Calculated properties

When orthorhombic TmTcN2 (Pnma) is calculated with r2SCAN, the volume per atom is 11.3 A^3/atom.
When monoclinic Ag23S8Br8Cl (Pm) is calculated with r²SCANh, the volume per atom is 22.1 A^3/atom.
We ran r2SCAN on orthorhombic V2W3O12 (Cmm2) and found that its volume per atom is 11.3 A^3/atom.
We ran r²SCAN+rVV10 on Li3As4O12 (C2/m) and found that its volume per atom is 9.7 A^3/atom.
We ran r2SCAN on orthorhombic NbWB (Fmmm) and found that its volume per atom is 12.9 A^3/atom.
We ran r2SCAN on monoclinic Zn19Zr19NbN40 (Cm) and found that its volume per atom is 12.4 A^3/atom.
We ran r2SCAN on rock salt AlN and found that its volume per atom is 8.2 A^3/atom. Measurements on AlN (P63mc) find a volume of 10.43 Å³/atom (diffraction).
We ran HSE06 on calcium ferrite-type SrSc2O4 and found that its volume per atom is 12.4 A^3/atom.
We ran r2SCAN on BaHf12C3N12 (C2/m) and found that its volume per atom is 14.2 A^3/atom.
We ran r2SCAN on monoclinic Hf5Ru8In5 (C2/m) and found that its volume per atom is 17.9 A^3/atom.
When monoclinic HfV2O7 (P2_1) is calculated with r2SCAN, the volume per atom is 14.9 A^3/atom. Measurements on HfV2O7 (Pa-3) find a volume of 16.77 Å³/atom (diffraction).
We ran r2SCAN on tetragonal BeZnGe2As4 (P-42c) and found that its volume per atom is 21.2 A^3/atom.
When LiRu9 (P-3m1) is calculated with r2SCAN, the volume per atom is 13.8 A^3/atom.
We ran r2SCAN on Ti3Sn8GeO16 (C222) and found that its volume per atom is 15.2 A^3/atom.
We ran HSE06 on rhombohedral MgBe2(PO4)2 (R3) and found that its volume per atom is 10.8 A^3/atom.
We ran r²SCAN+rVV10 on MgSe (I4/m) and found that its volume per atom is 21.1 A^3/atom.
We ran r2SCAN on TbAu2TlAs2 (P63/mmc) and found that its volume per atom is 24.2 A^3/atom.
When monoclinic Cs3BAs2 (C2/c) is calculated with r²SCAN+rVV10, the volume per atom is 38.3 A^3/atom.
When orthorhombic NaCdInI3Br (Pnma) is calculated with r2SCAN, the volume per atom is 35.2 A^3/atom.
We ran r2SCAN on trigonal Hf2Bi2N (P-3m1) and found that its volume per atom is 21.9 A^3/atom.
When rhombohedral Hf3InPbB2N (R3m) is calculated with r2SCAN, the volume per atom is 15.8 A^3/atom.
We ran r2SCAN on tetragonal Ta4BeSi3As4 (P-4m2) and found that its volume per atom is 15.8 A^3/atom.
We ran r²SCAN+rVV10 on orthorhombic Mg2VN3 (Cmc2_1) and found that its volume per atom is 11.9 A^3/atom.
We ran r²SCANh on monoclinic Ca7Ga16SiSe16S16 (P2) and found that its volume per atom is 23.9 A^3/atom.
When rhombohedral Co4Ga3Ge (R-3m) is calculated with r2SCAN, the volume per atom is 11.7 A^3/atom.
We ran r²SCAN+U on triclinic La4Zn2TaVO12 (P-1) and found that its volume per atom is 12.7 A^3/atom.
We ran HSE06+D3 on BaSrCuAlO3Te (P4/nmm) and found that its volume per atom is 15.9 A^3/atom.
We ran r2SCAN on hexagonal GaAs2O6 (P6_3) and found that its volume per atom is 12.8 A^3/atom.
When tetragonal La3Bi2Ga3O12 (I4_1/acd) is calculated with r2SCAN, the volume per atom is 14.7 A^3/atom.
We ran HSE06 on orthorhombic KBa5Po(BO3)3 (Iba2) and found that its volume per atom is 19.0 A^3/atom.
We ran r2SCAN on AcW2Si2C (P4/mmm) and found that its volume per atom is 17.0 A^3/atom.
We ran HSE06 on monoclinic CuSc4Ta7O24 (P2) and found that its volume per atom is 11.7 A^3/atom.